tetragonal LuAgOSe in I41md was studied in DFT-PBEsol, where its volume equals 17.9 Å³ per atom.
Within DFT-PBEsol, CdZnO2 in Cm is found to have a volume of 13.9 Å³ per atom.
Within GLLB-SC, KLiO8I2 in R-3m (at 2.5 GPa) (remark: doubtful) is found to have a hole mass (harmonic mean over directions) of 3.122 m_e.
Within DFT-PBEsol, monoclinic lanthanum scandium aluminum oxide (LaScAl2O6) in P21/c is found to have a density of 4.532 g/cm³, a mean distance to the nearest neighbour of 1.838 Å, a lattice constant a of 5.169 Å, a lattice constant b of 5.241 Å, a lattice constant c of 10.13 Å and a β of the conventional cell of 116.9 °.
Within AM05, hexagonal zirconium nitride (ZrN) in P63/mmc (ε_[11-20] = +1.5%, uniaxial) is found to have a density of states within about 0.2 eV of the Fermi level of 0.253 states/eV per atom.
Within RPBE, wurtzite ZnTe is found to have an elastic constant C44 of 12.39 GPa, a Poisson's ratio (Hill average) of 0.293, a longitudinal speed of sound in a polycrystal of 3.330 km/s, a transverse speed of sound in a polycrystal of 1.803 km/s and an elastic Debye temperature of 188.4 K. In experiments on ZnTe (F-43m), the Poisson's ratio is 0.3 (isotropic average of measured elastic constants) and the longitudinal speed of sound is 3.8 km/s (298 K). In experiments on ZnTe (cubic, F-43m), the Debye temperature is 225 K (single crystal).
orthorhombic hafnium tantalum silicide (HfTa3Si4) in Pmm2 was studied in DFT-PBE, where its volume equals 16.6 Å³ per atom.
Within DFT-PBE, cubic zinc lutetium sulfide (ZnLu2S4) in Fd-3m (remark: doubtful: it includes the strain energy of another functional's geometry) is found to have a formation energy of -1.67 eV per atom.
Within TPSS, a freestanding sheet of GeCrTe3 (in-plane strain: +1.2%, biaxial) is found to have a net magnetic moment of 0.60 μB per atom.
B19 TiPd in Pmma was studied in DFT-PBE, where its lowest optical phonon at the zone centre (negative if imaginary) equals 75.15 cm⁻¹.
MgZnSe2 in P3m1 (+2.4% biaxial strain in the (0001) plane) was studied in DFT-PBE, where its lattice constant a equals 4.246 Å, its lattice constant c equals 6.671 Å, its density equals 3.947 g/cm³, its mean distance to the nearest neighbour equals 2.532 Å, its shortest distance from Zn to its first shell of neighbours equals 2.490 Å and its longest distance from Zn to its first shell of neighbours equals 2.563 Å.
CsCl-type FeCo was studied in SCAN, where its net magnetic moment equals 2.38 μB per atom. When it is measured, the saturation moment per atom is 2.42 μB (magnetization).
Within DFT-PBEsol, cubic TiSiO4 in F-43m is found to have a Poisson's ratio (Hill average) of 0.396, a longitudinal speed of sound in a polycrystal of 8.946 km/s, a transverse speed of sound in a polycrystal of 3.713 km/s and an elastic Debye temperature of 457.3 K.
trigonal Hg3Zn3S5Se in P3m1 was studied in Stillinger-Weber (force field), where its elastic constant C44 equals 24.03 GPa.
Within DFT-PBE, tetragonal manganese palladium germanide (MnPdGe4) in I4/mcm is found to have a lattice constant a of 5.982 Å and a lattice constant c of 11.18 Å.
Within DFT-PBEsol, RuNiSi4 in R-3m is found to have a density of 5.415 g/cm³, a mean distance to the nearest neighbour of 2.353 Å, a lattice constant a of 3.864 Å, a lattice constant c of 19.36 Å and a mean distance from the Ni site to its 8 nearest neighbours of 2.355 Å.
Within DFT-PBEsol, tetragonal Nb-Ni-Zn compound NbNi2Zn in P4/mmm is found to have a formation energy of -0.25 eV per atom.
tetragonal potassium lanthanum hafnium oxide (KLaHf2O6) in P4/mmm was studied in r2SCAN+D3(BJ)-ATM, where its elastic constant C33 equals 376.9 GPa, its elastic constant C44 equals 80.01 GPa, its Poisson's ratio (Hill average) equals 0.267, its longitudinal speed of sound in a polycrystal equals 6.415 km/s, its transverse speed of sound in a polycrystal equals 3.615 km/s and its elastic Debye temperature equals 499.7 K.
Within WC, rhombohedral indium aluminum oxide (InAlO3) in R3c (remark: doubtful) is found to have a hole mass (harmonic mean over directions) of 2.559 m_e.
hexagonal titanium tantalum selenide (TiTaSe4) in P-6m2 was studied in DFT (LDA), where its density of states within about 0.2 eV of the Fermi level equals 0.570 states/eV per atom.
orthorhombic tridymite (SiO2) in C2221 ((001) biaxial strain, ε = -1%) was studied in DFT-PBE, where its energy relative to the unstrained cell equals 0.840 meV/atom and its mean in-plane stress, positive in tension equals -0.665 GPa.
Zn3SeTe2 in P3m1 was studied in AM05, where its elastic constant C13 equals 29.02 GPa, its elastic constant C33 equals 97.21 GPa, its elastic constant C44 equals 22.25 GPa, its Poisson's ratio (Hill average) equals 0.288, its longitudinal speed of sound in a polycrystal equals 3.908 km/s and its transverse speed of sound in a polycrystal equals 2.133 km/s.
Within DFT-HSE06, Pb2HfRuO6 in P4/mmm (at 9 GPa) (remark: doubtful: the cells may be in different spin or electronic states, so their differences needn't come from the stated change) is found to have a largest spin moment on one atom of 1.115 μB.
Within MACE-MPA-0 (machine-learned potential), orthorhombic ordered Ge0.5Si0.5O2 in Cmmm is found to have a volume of 8.9 Å³ per atom.
monoclinic ordered Ga1.5Al0.5O3 in Cm ((010) biaxial strain, ε = -1.5%) was studied in PET-OMAD-S (machine-learned potential), where its energy relative to the unstrained cell equals 5.374 meV/atom and its mean in-plane stress, positive in tension equals -5.577 GPa.
Within HSE06@PBE, orthorhombic ordered In0.5Ga0.5P in Pmn21 ([001], [100] shear strain component = +1.5%) is found to have a calculated smallest direct gap of 1.717 eV. In experiments on unstrained In0.5Ga0.5P (alloy, F-43m), the band gap is 1.9 eV (295 K).
Within DFT-PBE, orthorhombic cobalt nickel silicide (CoNiSi2) in Pmc21 ((010) biaxial strain, ε = -1.5%) is found to have a lattice constant a of 3.081 Å, a lattice constant b of 5.907 Å, a lattice constant c of 5.167 Å, a density of 6.138 g/cm³, a mean distance to the nearest neighbour of 2.268 Å and a shortest distance from Si to its first shell of neighbours of 2.250 Å.
cubic nickel silicide (NiSi2) in Fm-3m (ε_[001] = -1%, uniaxial) was studied in DFT-PBEsol, where its density equals 4.886 g/cm³, its mean distance to the nearest neighbour equals 2.332 Å, its shortest distance from Si to its first shell of neighbours equals 2.332 Å, its longest distance from Si to its first shell of neighbours equals 2.332 Å and its mean transverse strain equals 0.416 %. Measurements on unstrained NiSi2 (Fm-3m) find a density of 4.8 g/cm³ (300 K).
Within PET-OMat-S (machine-learned potential), GaAlO3 in R3c (+2.4% biaxial strain in the (0001) plane, other dimensions held) is found to have an energy relative to the unstrained cell of 17.59 meV/atom and a mean in-plane stress, positive in tension of 11.89 GPa.
Within DFT-PBE, monoclinic Sn3GeSi2N8 in C2 (ε_[010] = -0.8%, uniaxial) is found to have a lattice constant a of 9.896 Å, a lattice constant b of 7.141 Å, a lattice constant c of 6.863 Å, a density of 5.591 g/cm³, a mean distance to the nearest neighbour of 1.822 Å and a shortest distance from Ge to its first shell of neighbours of 1.905 Å.
SbAlPAs in Pmm2 was studied in RPBE, where its density of states within about 0.2 eV of the Fermi level equals 0.253 states/eV per atom and its mean Fermi velocity equals 5.654 10⁵ m/s.
Hf4ZrSe10 in P-3m1 was studied in SevenNet-l3i5+D3(BJ) (machine-learned potential), where its volume equals 24.5 Å³ per atom.